| Formula | Space group | Case | Method | Remark | Result | experimental value |
|---|---|---|---|---|---|---|
| AlIn2S4 | I-4, #82 | - | r2SCAN meta-GGA | - | E_form -0.8 eV atom⁻¹ | - |
| C8H10ClNO | P-1, #2 | - | r²SCAN+D3(BJ) | doubtful | mh* (harmonic average over directions) 2.358 m₀ | - |
| GeSb | Pmna, #53 | - | N12 | - | E_form 0.2 eV atom⁻¹ | - |
| ZnRuCa2O6 | I4/m, #87 | - | WC | - | calculated band gap 0.0 eV | - |
| Al7NiRh2Ir4 | C2/m, #12 | - | r2SCAN meta-GGA | - | average distance from the Ir site to its first coordination shell 2.691 Å | - |
| Be2CdMgSe4 | P3m1, #156 | - | HSE06 hybrid DFT | - | E_form -0.9 eV atom⁻¹ | - |
| CaAl2Te4 | I422 | +3% biaxial strain in the (110) plane, other dimensions held | HSE06 hybrid DFT | - | average nearest-neighbor distance ⟨dNN⟩ 2.764 Å; distance from tellurium to the closest atom in its first coordination shell 2.640 Å; maximum first-shell Te–neighbour separation r_max 2.650 Å | - |
| Sn2Si3 | Imma, #74 | - | r2SCAN meta-GGA | - | volume 26 Å^3/atom | - |
| tetradymite-type Bi2Te2Se | R-3m, #166 | +0.75% uniaxial deformation along [1-100] | DFT-LDA | - | energy relative to the unstrained structure 0.305 meV per atom; uniaxial stress (+ tensile, − compressive) 0.428 GPa | - |
| AlNiPt2Co2 | C2/m, #12 | -1.5% uniaxial deformation along [001] | DFT (PBEsol) | - | volume 12 Å^3/atom | - |
| Sc2Pt11AuIn2 | I4/mmm | - | DFT (PBEsol) | - | lattice parameter along the a axis 5.650 Å; c 15.84 Å; density ρ 17.48 g cm⁻³; average nearest-neighbor distance ⟨dNN⟩ 2.800 Å | - |
| RhLiSi2 | P4/nmm, #129 | - | r²SCAN+SOC | - | calculated band gap 0.0 eV | - |
| AuCo3Hf4 | Pm, #6 | - | HISS | doubtful: it relaxed to a cell whose proportions differ from the given one's by over 8% | average DOS within approximately ±0.2 eV of the Fermi level 0.489 states/eV per atom | - |
| PbCr2MnSe6 | R3, #146 | - | DFT (PBEsol) | - | magnetic moment 0.9 Bohr magnetons per atom | - |
| GaAlTeSSe | Pc, #7 | sheared by +2.25% between the [100] and [010] axes | r2SCAN meta-GGA | - | average electron effective mass 1.03 m₀ | - |
| PbFe2Ba3O9 | P-3m1, #164 | - | r2SCAN meta-GGA | - | average DOS within approximately ±0.4 eV of the Fermi level 0.127 states/eV per atom; spin polarization P close to the Fermi level 59.35 %; maximum local spin moment 3.451 μB | - |
| NiW3Ti2 | C2, #5 | at a pressure of 2 GPa | HSE06 hybrid DFT | - | volume 15 Å^3/atom | - |
| C16H30Si2 | P-1, #2 | at a pressure of 2 GPa | sX-LDA | - | average electron effective mass 2.73 m₀ | - |
| cubic CaSiO3 perovskite | Pm-3m, #221 | -1.5% uniaxial deformation along [001] | LDA (VWN) | - | mh* (harmonic average over directions) 0.869 m₀ | - |
| Ni9CoFe2 | P4/mmm, #123 | - | MACE-MPA-0 (machine-learned potential) | - | G_Hill 104.5 GPa; E_VRH 269.4 GPa; c11 307.8 GPa; c12 166.8 GPa; c13 166.2 GPa; c33 307.1 GPa | - |
| HfZnCdSe4 | I-4, #82 | - | DFT (PBEsol) | - | E_form -0.7 eV atom⁻¹ | - |
| Sn3Mg3Se2Te4 | C2/m, #12 | - | revTPSS | doubtful: the gap is so narrow that the bands may be crossed or inverted | calculated smallest direct gap 0.495 eV | - |
| Ni3P2 | P-4m2, #115 | +2% uniaxial deformation along [100] | r²SCAN+rVV10 | - | average DOS within approximately ±0.2 eV of the Fermi level 0.717 states/eV per atom; energy relative to the unstrained structure 1.494 meV per atom; uniaxial stress (+ tensile, − compressive) 1.749 GPa | - |
| Sr2RuS4 | I4/mmm | - | MACE-MPA-0 (machine-learned potential) | - | bulk elastic modulus 65 GPa | - |
| MnRbP | P4/nmm, #129 | - | rev-vdW-DF2 | doubtful: this method may have relaxed the cell to another structure than the given one | density ρ 3.358 g cm⁻³; average nearest-neighbor distance ⟨dNN⟩ 2.681 Å; lattice parameter along the a axis 3.921 Å; c 11.03 Å; average distance from the P site to its 4 nearest neighbors 2.332 Å | a = 4.284 Å (292 K, neutron powder diffraction) |
| Sn5C2Ge3 | R3m, #160 | - | r2SCAN meta-GGA | - | volume 23 Å^3/atom | - |
| MnCoZn2 | P4/mmm | - | rVV10 | - | calculated band gap 0.0 eV | - |
| WTa3B3 | R3m, #160 | +0.75% uniaxial deformation along [0001] | r2SCAN meta-GGA | - | volume 13 Å^3/atom | - |
| PbCo4Mn3 | P4/mmm, #123 | - | SevenNet-l3i5 (machine-learned potential) | doubtful: it relaxed to a cell whose proportions differ from the given one's by over 8% | bulk elastic modulus 130 GPa | - |
| Ge2Si3C2 | R3m, #160 | at a pressure of 3 GPa | N12 | - | average DOS within approximately ±0.4 eV of the Fermi level 0.144 states/eV per atom | - |
| Hg2Mg2SSe3 | R3m, #160 | -1.5% uniaxial deformation along [1-100] | DFT (PBEsol) | - | volume 27 Å^3/atom | - |
| Al3Ga4SbAs6 | R3m, #160 | - | HSE06 hybrid DFT | - | calculated smallest direct gap 0.751 eV | - |